Comparing methods with experiment: volume

YFe5 (P6/mmm)
- lab: 13.90 Å³/atom (diffraction)
- calculated, DFT (PBE): 14.21 Å³/atom
- calculated, SevenNet-0 (machine-learned potential): 14.37 Å³/atom
- calculated, DFT (PBEsol): 13.46 Å³/atom
- calculated, MACE-MPA-0 (machine-learned potential): 14.75 Å³/atom
- calculated, DFT-LDA: 12.98 Å³/atom

NaSr3IrO6 (R-3c)
- lab: 14.08 Å³/atom (diffraction)
- calculated, DFT (PBEsol): 13.81 Å³/atom
- calculated, r2SCAN meta-GGA: 14.05 Å³/atom
- calculated, MACE-MPA-0 (machine-learned potential): 14.52 Å³/atom

C14H24F4N4Ti (P-1)
- lab: 8.88 Å³/atom (203 K, diffraction)
- calculated, r2SCAN+rVV10: 8.28 Å³/atom

Na3Li3Al2F12 (Ia-3d)
- lab: 11.13 Å³/atom (diffraction)
- calculated, r2SCAN meta-GGA: 10.92 Å³/atom
- calculated, r2SCAN+rVV10: 10.72 Å³/atom
- calculated, PBE0: 11.21 Å³/atom

α-CuAlBr4
- lab: 29.04 Å³/atom (293 K, diffraction)
- calculated, DFT (PBEsol): 28.5 Å³/atom
- calculated, HSE06 hybrid DFT: 31.28 Å³/atom
- calculated, DFT (PBE): 31.6 Å³/atom
- calculated, r2SCAN meta-GGA: 29.22 Å³/atom
- calculated, PET-OMAD-S (machine-learned potential): 28.24 Å³/atom

C4H8N6O2 (P21/c)
- lab: 8.23 Å³/atom (293 K, diffraction)
- lab: 8.93 Å³/atom (295 K, diffraction)
- calculated, r2SCAN+rVV10: 8.3 Å³/atom

C3H4N2S (Pbca)
- lab: 10.63 Å³/atom (100 K, diffraction)
- calculated, r2SCAN+rVV10: 10.23 Å³/atom

ErNiB4 (I4/mmm)
- lab: 9.97 Å³/atom (diffraction)
- calculated, r2SCAN meta-GGA: 9.82 Å³/atom

C6H6S5 (P21/c)
- lab: 13.61 Å³/atom (293 K, diffraction)
- calculated, r2SCAN+rVV10: 12.93 Å³/atom

BaCrSi4O10 (P4/ncc)
- lab: 14.23 Å³/atom (diffraction)
- calculated, r2SCAN+U: 14.4 Å³/atom

C8H20Br2CoO6 (P-1)
- lab: 9.81 Å³/atom (173 K, diffraction)
- calculated, r2SCAN+rVV10: 9.32 Å³/atom

Sc2GeO5 (C2/c)
- lab: 12.69 Å³/atom (diffraction)
- calculated, HSE06 hybrid DFT: 12.66 Å³/atom
- calculated, r2SCAN meta-GGA: 12.69 Å³/atom
- calculated, r2SCAN+rVV10: 12.6 Å³/atom
- calculated, rigid-ion Morse (force field): 12.68 Å³/atom
- calculated, DFT (PBEsol): 12.59 Å³/atom